At the r²SCAN+D3(BJ) level, C6H10S6 in C2, No. 5 (at 6 GPa) shows an average electron effective mass of 1.46 m_0.
According to r²SCAN+rVV10, SrGe2P2 in R-3m, No. 166 (-1.5% strain applied along the [0001] axis) has an a of 3.888 Å, a unit-cell parameter c of 24.77 Å, a density of 4.529 g/cc, a mean NN distance of 2.616 Å, a d_min(Ge–first shell) of 2.515 Å and a longest Ge–neighbour distance in the first coordination sphere of 2.515 Å.
According to hybrid DFT (HSE06), NbPt2Co intermetallic in P4/mmm, No. 123 has an elastic-constant Debye temperature T_D of 400.6 K.
According to HSE06+D3(BJ), C6Cl4S4 in P21/c, No. 14 (-1.2% strain applied along the [001] axis) has an average electron effective mass of 1.34 m_0.
According to hybrid DFT (HSE06), AlIr2Cu21 in P2/m has a volume per atom of 12.2 Å³ per atom.
According to EAM (force field), Co3Pt5 intermetallic in Pmm2, No. 25 (remark: without LO-TO splitting) has a highest Γ-point phonon frequency of 260 cm⁻¹.
At the DFT (r2SCAN) level, FeIn4 intermetallic in Im-3m, No. 229 shows a bulk modulus B_0 of 58 GPa.
At the EAM (force field) level, TaCoNi2 in Amm2 (+1.5% biaxial strain in the (001) plane) shows a volume per atom of 12.2 Å³ per atom.
According to optPBE-vdW, NbCo3 intermetallic in I4/mmm, No. 139 (at 6 GPa) has a near-Fermi-level density of states (DOS, window half-width ≈ 0.2 eV) of 1.130 states/eV per atom, a Fermi velocity averaged over the Fermi surface of 2.414 10⁵ m/s, a spin polarization near the Fermi level of -9.91 %, a largest atomic spin magnetic moment of 0.771 μ_B, a MAE per atom (> 0 for easy axis) of 0.027 meV per atom and a uniaxial magnetocrystalline anisotropy constant K_u (positive for easy axis) of 0.385 MJ/m³.
At the PBEsol+D3(BJ) level, the gallium phosphide GaP5 in Cc, No. 9 (at 6 GPa) shows a near-Fermi-level density of states (DOS, window half-width ≈ 0.4 eV) of 0.245 states/eV per atom.
According to DFT (PBEsol), CaPb2Te3 in C2/m has a ΔH_f of -0.78 eV atom⁻¹.
At the TASK level, Au6In intermetallic in R-3, No. 148 shows a calculated band gap of 0.00 eV.
According to DFT (r2SCAN), C18H16Cl2N4Pd in P-1, No. 2 (at 1.5 GPa) (remark: doubtful) has a hole effective mass (harmonic mean over directions) of 5.726 m_0.
According to PET-OMAD-S (machine-learned potential), Pt2Ni3Al5 intermetallic in C2/m, No. 12 ((001) in-plane biaxial strain of -1.5%) has a strain energy of 5.529 meV per atom and an average in-plane stress (tensile positive) of -4.710 GPa.
At the PET-OMAD-S (machine-learned potential) level, Ta2Co intermetallic in I4/mcm, No. 140 (-1.6% strain applied along the [001] axis) shows a volume per atom of 15.0 Å³ per atom. Experimentally, unstrained Ta2Co (I4/mcm) has a volume of 15.49 Å³/atom (diffraction).
At the DFT (r2SCAN) level, Cd3Hg3S2Te4 in P3m1, No. 156 shows a ΔH_f of -0.37 eV atom⁻¹.
According to EAM (force field), FeCoPt5 in R3m (+1.5% uniaxial strain along [0001], other dimensions held) has a strain energy of 3.231 meV per atom and a σ (uniaxial, tension positive) of 4.927 GPa.
At the PET-OMat-S (machine-learned potential) level, the yttrium ruthenium gallium carbide YRu2GaC in Cmcm, No. 63 shows a bulk modulus B_0 of 151 GPa.
At the DFT-LDA level, Ba2AsTaO6 in Fm-3m, No. 225 shows a ΔH_f of -2.82 eV atom⁻¹.
According to hybrid DFT (HSE06), the lithium titanium iridium silicide LiTiIrSi in F-43m, No. 216 has a ΔH_f of -1.01 eV atom⁻¹.
At the HSE03 level, the strontium molybdenum sulfide SrMoS3 in Pm-3m, No. 221 (at 4.5 GPa) shows a volume per atom of 20.3 Å³ per atom.
According to DFT (r2SCAN), C5H5Cl3Ti in P21/m, No. 11 has a calculated band gap of 2.80 eV.
According to PBEsol+DMFT, C10H2CuF12O4 in P-1, No. 2 (at 1 GPa) has a maximum long-time d-shell magnetic moment in the paramagnetic phase of 0.831 μ_B and a largest instantaneous d-electron local moment of 0.932 μ_B.
According to r²SCAN+rVV10, TiVCSi in P-3m1 (-0.8% uniaxial strain along [0001]) has a near-Fermi-level density of states (DOS, window half-width ≈ 0.2 eV) of 0.421 states/eV per atom, a strain energy of 0.613 meV per atom and a σ (uniaxial, tension positive) of -2.359 GPa.